Calculated properties

| formula | symmetry | observed | method | remark | result |
|---|---|---|---|---|---|
| Ba₂SiTe₄ | No. 11 | - | hybrid DFT (HSE06) | - | theoretical min. direct gap 1.91 eV; bandgap calculated with spin–orbit coupling (SOC) 1.67 eV |
| CuMg₂InSe₄ | No. 121 | - | hybrid DFT (HSE06) | - | theoretical min. direct gap 1.86 eV; bandgap calculated with spin–orbit coupling (SOC) 1.79 eV |
| Ca₂Sc₂O₅ | No. 12 | - | hybrid DFT (HSE06) | - | theoretical min. direct gap 5.27 eV |
| CuBe2GaS4 | I-42m | - | hybrid DFT (HSE06) | - | theoretical min. direct gap 3.56 eV; bandgap calculated with spin–orbit coupling (SOC) 3.39 eV |
| CdGa₄P₄S | No. 160 | - | hybrid DFT (HSE06) | - | theoretical min. direct gap 2.36 eV; bandgap calculated with spin–orbit coupling (SOC) 2.33 eV |
| MnBO₃ | No. 15 | - | hybrid DFT (HSE06) | - | theoretical min. direct gap 2.81 eV |
| RbScO₂ | No. 194 | - | hybrid DFT (HSE06) | - | theoretical min. direct gap 5.55 eV; bandgap calculated with spin–orbit coupling (SOC) 5.08 eV; calculated density 4.61 g/cm³; energy above the convex hull of competing phases 15 meV per atom |
| SiF₄ | No. 217 | density 2.18 g/cm³ | HSE06+D3 | - | theoretical min. direct gap 10.91 eV; calculated density 2.17 g/cm³ |
| BaSrInNbO₆ | No. 216 | - | hybrid DFT (HSE06) | - | theoretical min. direct gap 5.32 eV; bandgap calculated with spin–orbit coupling (SOC) 5.25 eV; calculated density 6.31 g/cm³; energy above the convex hull of competing phases 22 meV per atom |
| CdNi7C32O32 | R3 | - | hybrid DFT (HSE06) | - | theoretical min. direct gap 2.62 eV |
| ordered Mg₀.₂₅Hg₀.₂₅Zn₀.₅S | No. 121 | - | hybrid DFT (HSE06) | - | theoretical min. direct gap 2.69 eV |
| BaGd₂MgO₅ | No. 127 | - | hybrid DFT (HSE06) | - | theoretical min. direct gap 3.99 eV; bandgap calculated with spin–orbit coupling (SOC) 3.99 eV |
| NaSrHfNbO₆ | No. 216 | - | hybrid DFT (HSE06) | - | theoretical min. direct gap 4.00 eV; bandgap calculated with spin–orbit coupling (SOC) 3.95 eV |
| NaSr3NbO6 | R-3c | - | hybrid DFT (HSE06) | - | theoretical min. direct gap 4.95 eV |
| CdPd₃S₄ | No. 84 | - | hybrid DFT (HSE06) | - | theoretical min. direct gap 1.11 eV; bandgap calculated with spin–orbit coupling (SOC) 0.43 eV |
| Sr3WN4 | Pmn21 | - | DFT (r2SCAN) | - | theoretical min. direct gap 2.63 eV |
| CdGa₂Se₂ | No. 166 | - | hybrid DFT (HSE06) | - | theoretical min. direct gap 0.89 eV |
| double perovskite Ba₂InNbO₆ | - | - | hybrid DFT (HSE06) | - | theoretical min. direct gap 5.17 eV; bandgap calculated with spin–orbit coupling (SOC) 5.11 eV |
| Al2SiTe | C2/m | - | hybrid DFT (HSE06) | - | theoretical min. direct gap 0.97 eV; bandgap calculated with spin–orbit coupling (SOC) 0.46 eV |
| SrO₂ | No. 139 | - | hybrid DFT (HSE06) | - | theoretical min. direct gap 4.70 eV |
| Ca2NdSbO6 | P21/c | - | DFT (r2SCAN) | 4f levels left out | theoretical min. direct gap 4.65 eV |
| Zn₃In₂S₆ | No. 156 | band gap 2.8 eV (optical absorption) | hybrid DFT (HSE06) | - | theoretical min. direct gap 0.77 eV |
| Ba₂MnTe₃ | No. 62 | - | hybrid DFT (HSE06) | - | theoretical min. direct gap 2.06 eV |
| Bi3InS6 | P21/m | - | hybrid DFT (HSE06) | - | theoretical min. direct gap 2.06 eV; bandgap calculated with spin–orbit coupling (SOC) 1.43 eV |
| AlGeO3 | P-31m | - | hybrid DFT (HSE06) | - | theoretical min. direct gap 5.04 eV; calculated density 4.21 g/cm³; energy above the convex hull of competing phases 6 meV per atom |
| ordered Mg₀.₇₅Zn₀.₂₅S | No. 215 | - | hybrid DFT (HSE06) | - | theoretical min. direct gap 4.10 eV |
| ordered CuIn₀.₅Al₀.₅S₂ | No. 82 | - | hybrid DFT (HSE06) | - | theoretical min. direct gap 2.11 eV |
| Cd3ZnSe4 | P-43m | - | r2SCAN+rVV10 | - | theoretical min. direct gap 1.15 eV |
| ordered Hf₀.₂₅Zr₁.₇₅MoO₁₂P₂ | No. 1 | - | hybrid DFT (HSE06) | - | theoretical min. direct gap 4.85 eV; bandgap calculated with spin–orbit coupling (SOC) 4.84 eV; calculated density 3.43 g/cm³; energy above the convex hull of competing phases 0 meV per atom |
| Mg₃NiO₄ | No. 221 | - | r2SCANh | - | theoretical min. direct gap 4.71 eV; calculated density 4.45 g/cm³; energy above the convex hull of competing phases -7 meV per atom |
| brookite TiO2 | Pbca | band gap 3.1 eV (brookite) | DFT (r2SCAN) | - | theoretical min. direct gap 2.74 eV |
| Ca₃GaAs₃ | No. 62 | - | hybrid DFT (HSE06) | - | theoretical min. direct gap 1.03 eV; bandgap calculated with spin–orbit coupling (SOC) 0.95 eV |